DFT results

Task: estimate the DFT-PBEsol result for SiO2 [Ima2] (biaxially strained by +1% in the (001) plane).
Answer: energy relative to the unstrained cell 1.079 meV/atom and mean in-plane stress, positive in tension 1.171 GPa

Task: estimate the DFT-PBE result for CuAu-ordered AlGaN2.
Answer: elastic constant C33 263.4 GPa, elastic constant C44 158.9 GPa, Poisson's ratio (Hill average) 0.247, Vickers hardness (empirical estimate) 16.73 GPa, longitudinal speed of sound in a polycrystal 8.450 km/s and transverse speed of sound in a polycrystal 4.895 km/s

Task: estimate the MACE-MPA-0 (machine-learned potential) result for SnZrSrBaO6 [P4/mmm].
Answer: energy of formation -2.85 eV per atom

Task: estimate the PBE+D3 result for lithium calcium gallium arsenide (LiCaGaAs2) [P3m1] (biaxially strained by -3.6% in the (0001) plane).
Answer: energy relative to the unstrained cell 21.04 meV/atom and mean in-plane stress, positive in tension -4.739 GPa

Task: estimate the DFT-PBE result for manganese nickel arsenide (Mn3Ni20As6) [Fm-3m].
Answer: energy of formation -0.09 eV per atom

Q: What does DFT-PBE give for CdMnTi2O6 [R3] (+1.5% biaxial strain in the (0001) plane)?
A: The volume is 11.7 Å³ per atom.

Q: What does DFT (LDA) give for rock salt MgS (biaxially strained by -2% in the (001) plane)?
A: The volume is 16.4 Å³ per atom.
Experiment gives unstrained MgS (Fm-3m) a volume of 17.61 Å³/atom (diffraction).

Task: estimate the DFT-PBE result for zirconium tin nitride (Zr3Sn3N8) [R-3m] (remark: doubtful).
Answer: hole mass (harmonic mean over directions) 0.993 m_e

Q: What does DFT-PBEsol give for the Pt-Ni-Cu-Al compound Pt2NiCuAl5 [P3m1] (1.5 GPa)?
A: The change in volume is -1.116 %.

Q: What does DFT-PBEsol give for Sb2MnFeO6 [R3] (+1% uniaxial strain along [0001])?
A: The volume is 12.1 Å³ per atom.

Q: What does DFT-PBEsol give for KCsSiF6 [F-43m] (+1.5% axial strain in the [110] direction)?
A: The energy relative to the unstrained cell is 0.040 meV/atom and the uniaxial stress, positive in tension is 0.228 GPa.

Q: What does HSEsol give for strontium scandium niobium oxide (Sr2ScNbO6) [Amm2] (+3% biaxial (010) strain at constant perpendicular cell length)?
A: The calculated smallest direct gap is 3.495 eV.